palmierite-type Ba₃V₂O₈, platinum substituting for vanadium (Pt_V), 1 in 4 by hybrid DFT (HSE06) -> calculated largest energy gap near the Fermi level 2.131 eV, calculated gap between the highest occupied and lowest unoccupied levels 2.131 eV, net spin magnetization integrated over the cell 1 μ_B, largest on-site spin moment 0.348 μ_B [expt.: undoped Ba3V2O8 (R-3m): band gap 3.8 eV (powder, diffuse reflectance)]
Al1 Ba1 Ir1 O6 [P312], (112̄0)-oriented surface, 10.1 Å film by HSEsol (remark: doubtful: it includes the strain energy of another functional's geometry) -> surface energy σ 0.72 J/m²
Si2 Ti1 [P3₂12], tin substituting for silicon (Sn_Si), 1 in 18 by r2SCAN+SOC (remark: doubtful: it includes the strain energy of another functional's geometry) -> energy of substitution 1.30 eV
In2 La6 N1 [Fm3̄m], carbon substituting for nitrogen (C_N), 1 in 4 by DFT (r2SCAN) -> D(E) averaged from about 0.4 eV below to about 0.4 eV above E_F 0.924 states/eV per atom
Ca3AuIn3Ge2 [P-62m], (10-10) surface, 19.0 Å film by vdW-DF2 (remark: doubtful: it includes the strain energy of another functional's geometry) -> surface energy σ 0.53 J/m²
ordered GaTe₀.₅Se₀.₁₂₅S₀.₃₇₅ [Pm], neutral gallium-site vacancy (V_Ga) (site 7 of 8), 32-atom cell, from the pure elements by r2SCAN+D3(BJ) (remark: doubtful) -> E_f 2.12 eV
Fe5AlSi4 [P4/mmm], (101) surface, 5.4 Å film by DFT-PBEsol -> vacuum work function 4.54 eV
B1 MgSe, phosphorus substituting for magnesium (P_Mg), 1 in 16 by SevenNet-0+D3(BJ) (machine-learned potential) (remark: doubtful) -> energy of substitution 3.64 eV
Al8 N7 P1 [Cm], neutral nitrogen-site vacancy (V_N) (site 1 of 7), 32-atom cell, from the pure elements by TM (remark: doubtful: it includes the strain energy of another functional's geometry) -> E_f 5.10 eV
GeSiO4 [Cmmm], (010) surface, 12.3 Å film by hybrid DFT (HSE06) -> calculated bandgap 4.44 eV
La2 Pd3 Zn6 [P31m] by DFT-PBEsol -> D(E) averaged from about 0.4 eV below to about 0.4 eV above E_F 0.496 states/eV per atom
Ca3 Ge2 In3 Rh1 [P6̄2m], (101̄0)-oriented surface, 6.3 Å film by DFT (r2SCAN) -> mean nearest-neighbour (NN) spacing 2.897 Å, vertical distance between the film's topmost and bottommost nuclei 5.174 Å, separation of the closest pair of atoms 2.830 Å
ordered In₀.₈Al₀.₂P₀.₆Sb₀.₄ [I4̄m2], (100)-oriented surface, 6.4 Å film by hybrid DFT (HSE06) -> electron affinity (EA) 4.46 eV
Pb2SnS3 [Immm], (100) surface, 8.3 Å film by hybrid DFT (HSE06) -> calculated direct gap E_g,dir 1.860 eV
Mn2 Nb1 V1, (110)-oriented slab, about 10 Å thick by DFT (r2SCAN) -> vacuum work function 4.65 eV
Ba1 Bi1 La1 [I4/mmm], neutral interstitial lanthanum (Laᵢ), 30-atom cell, from the pure elements by DFT (r2SCAN) -> E_f 1.98 eV
Hg1 S3 Zn2, (112̄0)-oriented slab, about 8 Å thick (on the ordered crystal's own axes) by DFT (LDA) -> ionization potential 6.18 eV
Al2 Pt5 Y1 [I4/mmm] by r2SCAN+SOC -> D(E) averaged from about 0.2 eV below to about 0.2 eV above E_F 0.212 states/eV per atom
Au4 Mg1 Sc2 Sr1 [R3̄m], tungsten substituting for scandium (W_Sc), 1 in 8 by HSE12s -> D(E) averaged from about 0.4 eV below to about 0.4 eV above E_F 0.499 states/eV per atom
LaGaSe2 [Pm], neutral La interstitial, 24-atom cell by AM05 -> calculated gap between the highest occupied and lowest unoccupied levels 0.000 eV
F6 Ra1 Sn1 [R3̄], (112̄0)-oriented surface, 7.6 Å film by DFT (r2SCAN) -> electron affinity (EA) 3.50 eV
orthorhombic NiGe [Pnma] by DFT (r2SCAN) -> ΔE_f -0.28 eV per atom
C1 Se5 Y6 [C2/m], neutral selenium-site vacancy (V_Se) (site 2 of 3), 36-atom cell by DFT (r2SCAN) -> D(E) averaged from about 0.4 eV below to about 0.4 eV above E_F 0.420 states/eV per atom
Hf₂TlC MAX phase, nitrogen substituting for carbon (N_C), 1 in 8 by vdW-DF-C09 -> D(E) averaged from about 0.4 eV below to about 0.4 eV above E_F 0.268 states/eV per atom
YIr4Ge6 [I-42m], neutral Y interstitial, 33-atom cell by BEEF-vdW -> D(E) averaged from about 0.4 eV below to about 0.4 eV above E_F 0.372 states/eV per atom
rock-salt SnSe [Fm-3m], Pb substituting for Sn, 1 in 16 by DFT (r2SCAN) -> energy of substitution -0.47 eV
monoclinic InNbO₄, strontium substituting for niobium (Sr_Nb), 1 in 4 by DD-r2SCANH -> calculated gap between the highest occupied and lowest unoccupied levels 2.521 eV, net spin magnetization integrated over the cell 3 μ_B, largest on-site spin moment 0.662 μ_B
ordered InP₀.₅As₀.₂₅Sb₀.₂₅ [P4̄m2], selenium substituting for antimony (Se_Sb), 1 in 4 by DFT (LDA) -> calculated gap between the highest occupied and lowest unoccupied levels 0.000 eV
Hf1 Se6 Sn1 Ta1 [R3] by SCAN+rVV10 -> D(E) averaged from about 0.4 eV below to about 0.4 eV above E_F 0.226 states/eV per atom, ΔH_mix relative to Hf₂TaSe₆ (R3̄) and Sn₂TaSe₆ (R3̄) 4.776 meV/atom
Ag1 In1 Te2 [P4̄m2] by DFT (r2SCAN) -> lattice constant a 4.543 Å, unit-cell edge length c 6.595 Å
Pb1 Sr5 Te6 [P3̄1m] by DFT-PBEsol -> electron effective mass 0.75 m0
Bi2 Li3 Nd1 [P3̄m1] by hybrid DFT (HSE06) -> D(E) averaged from about 0.2 eV below to about 0.2 eV above E_F 0.625 states/eV per atom, near-E_F spin polarization 72.54 %, largest on-site spin moment 3.483 μ_B